{"compound": "Hf3Se7TaTe", "space_group": "No. 156", "system": "-1.5% uniaxial strain along [0001]", "method": "rVV10", "density of electronic states g(E) within roughly 0.4 eV on either side of the Fermi level [states/eV per atom]": 0.291, "strain energy [meV per atom]": 0.839, "axial stress under uniaxial loading (tensile positive) [GPa]": -0.707}
{"compound": "PbLa2SnO6", "space_group": "R3", "method": "SevenNet-l3i5 (machine-learned potential)", "single-crystal elastic constant C44 [GPa]": 34.93, "Poisson's ratio (Voigt–Reuss–Hill average)": 0.346, "vL (polycrystal) [km s⁻¹]": 4.429, "S-wave velocity of the polycrystalline material [km s⁻¹]": 2.147, "θD from elastic constants [K]": 280.2}
{"compound": "AlGaIn4N6", "space_group": "No. 8", "system": "+1% uniaxial strain along [001]", "method": "DFT (PBEsol)", "distance from nitrogen to the furthest atom in its first coordination sphere [Å]": 2.176, "average transverse strain [%]": -0.328}
{"compound": "AgCdO4P", "space_group": "No. 63", "system": "-1% biaxial strain in the (001) plane", "method": "DFT (PBEsol)", "distance from phosphorus to the furthest atom in its first coordination sphere [Å]": 1.575, "lattice strain perpendicular to the (001) planes [%]": 1.094}
{"compound": "Nb2O8TiZr", "space_group": "No. 25", "method": "DFT (PBEsol)", "remark": "doubtful", "density of electronic states g(E) within roughly 0.4 eV on either side of the Fermi level [states/eV per atom]": 0.450, "near-EF spin polarization [%]": 77.43}
{"compound": "Y3AlN4", "space_group": "R-3m", "method": "DFT-LDA", "theoretical density [g/cc]": 5.787, "⟨dNN⟩ [Å]": 2.304, "unit-cell parameter a [Å]": 3.302, "lattice constant c [Å]": 31.89, "average distance from the Al site to its 6 nearest neighbors [Å]": 2.198}
{"compound": "rock-salt scandium mononitride", "space_group": "No. 225", "system": "+3.6% biaxial strain in the (001) plane", "method": "PET-OMat-S+D3(BJ) (machine-learned potential)", "mean atomic volume [Å3/atom]": 11.8, "observed": "unstrained ScN (Fm-3m): volume = 11.46 Å³/atom (diffraction)"}
{"compound": "O6Pb2SnTi", "space_group": "No. 44", "method": "PBEsol+U", "remark": "doubtful", "average electron effective mass [m_0]": 0.47}